Computed values

[SevenNet-l3i5 (machine-learned potential)] Ir2CoAl4 (R-3m, rhombohedral): volume = 14.7 Å³/atom
[r2SCAN] TiRhPtZn (I-4m2, tetragonal), (100) surface plane, slab thickness = 10.0 Å: mean distance to the nearest neighbour = 2.611 Å, distance between the film's outermost nuclei = 8.531 Å, shortest distance between two atoms = 2.522 Å
[PET-OMat-S (machine-learned potential)] Sc4Pd2Ag (R-3m), (0001) surface, 14.8 Å film: surface energy = 0.86 J/m2
[r2SCAN] LaCoNiP2 (I-4m2, tetragonal), (100) surface plane, slab thickness = 5.7 Å: work function = 3.34 eV
[SevenNet-0 (machine-learned potential)] CsCuF3 (P4/mbm, tetragonal), (100) surface plane, slab thickness = 6.4 Å: surface energy = 0.16 J/m2
[PBEsol] Mg2RhSi (P63/mmc), neutral Rh vacancy, 32-atom cell, from the pure elements (remark: doubtful): formation energy = 3.56 eV
[LDA] Ag (Fm-3m), In substituting for Ag, 1 in 27 (remark: doubtful): density of states within about 0.4 eV of the Fermi level = 0.312 states/eV per atom
[HSE06] Cu2PS4 (I-42m, tetragonal), (100) surface plane, slab thickness = 13.3 Å: density of states within about 0.2 eV of the Fermi level = 0.617 states/eV per atom
[r²SCAN+D3(BJ)] ZrSSe (Pmn21, orthorhombic), Te incorporated on the S sublattice (site 2 of 2), doped with 25% tellurium: lattice constant a = 3.772 Å, lattice constant b = 6.517 Å, lattice constant c = 12.55 Å, mean distance from the doped site to its 3 nearest neighbours = 2.895 Å, change in volume per atom = 4.648 %
[r2SCAN] ScHfN2 (R-3m, rhombohedral): lattice constant a = 3.188 Å, lattice constant c = 15.63 Å, density = 9.104 g/cm³, mean distance to the nearest neighbour = 2.248 Å, shortest distance between two atoms = 2.240 Å
[SOGGA11] HfGe3O8 (P2/m, monoclinic), Ag incorporated on the Ge sublattice (site 2 of 2), site fraction 1/12: net spin moment of the cell = 1 μB, largest spin moment on one atom = 0.346 μB
[optB88-vdW] CrNi4 (I4/m), (110) surface, 3.9 Å film: computed band gap = 0.00 eV
[HISS] Ca3Pd4Bi2 (C2/m), neutral Pd vacancy (9-fold site), 36-atom cell: density of states within about 0.4 eV of the Fermi level = 0.219 states/eV per atom
[HSE06] Ta3NbSe3S3 (Pm, monoclinic): computed band gap = 0.00 eV
[PET-OMat-S (machine-learned potential)] Pb2CdTe3 (Immm, orthorhombic): lowest optical phonon at the zone centre (negative if imaginary) = -45.69 cm⁻¹
[RS-DDH] Bi2Si3O9 (P63/m, hexagonal), Y incorporated on the Bi sublattice, site fraction 1/4: computed widest gap near the Fermi level = 6.384 eV, computed gap between filled and empty levels = 6.384 eV
[HSE06] Ta6GaSb (Pm-3, cubic), neutral Ta vacancy, periodic cell with 32 atoms: density of states within about 0.4 eV of the Fermi level = 0.674 states/eV per atom
[r²SCAN+D3(BJ)+SOC] SnGe3 (I-42d, tetragonal), (110) surface plane, H-terminated 8.3 Å slab: electron affinity = 3.49 eV
[LDA] TiRh5Zn2 (I4/mmm, tetragonal), (100) surface plane, slab thickness = 7.8 Å (remark: doubtful: it includes the strain energy of another functional's geometry): surface energy = 2.73 J/m2
[LDA] tungsten diarsenide (WAs2) (C2/m, monoclinic), Ga incorporated on the W sublattice, site fraction 1/12: density of states within about 0.4 eV of the Fermi level = 0.428 states/eV per atom
[r2SCAN] RhCo2Ag (P3m1, trigonal), Zn incorporated on the Co sublattice (next to 9 Co and 3 Rh), site fraction 1/18 (remark: doubtful: the cells may differ in a second way, such as a distortion that only some of them made, so their differences needn't come from the stated change): lattice constant a = 2.688 Å, lattice constant c = 8.598 Å, mean distance from the doped site to its 12 nearest neighbours = 2.639 Å, change in volume per atom = 1.077 %
[DD-RSH-CAM] hexagonal cadmium telluride, Sn incorporated on the Cd sublattice, site fraction 1/18: computed widest gap near the Fermi level = 1.292 eV, computed gap between filled and empty levels = 1.292 eV [experimental value: CdTe (wurtzite, P63mc): band gap = 1.53 eV (nanostructure, micro-photoluminescence)]
[r2SCAN] YScSb (P4/nmm, tetragonal), (100) surface plane, slab thickness = 6.4 Å: density of states within about 0.2 eV of the Fermi level = 1.269 states/eV per atom
[HSE06] MgGa2SnN4 (I-42m): computed widest gap near the Fermi level = 2.432 eV, computed gap between filled and empty levels = 2.432 eV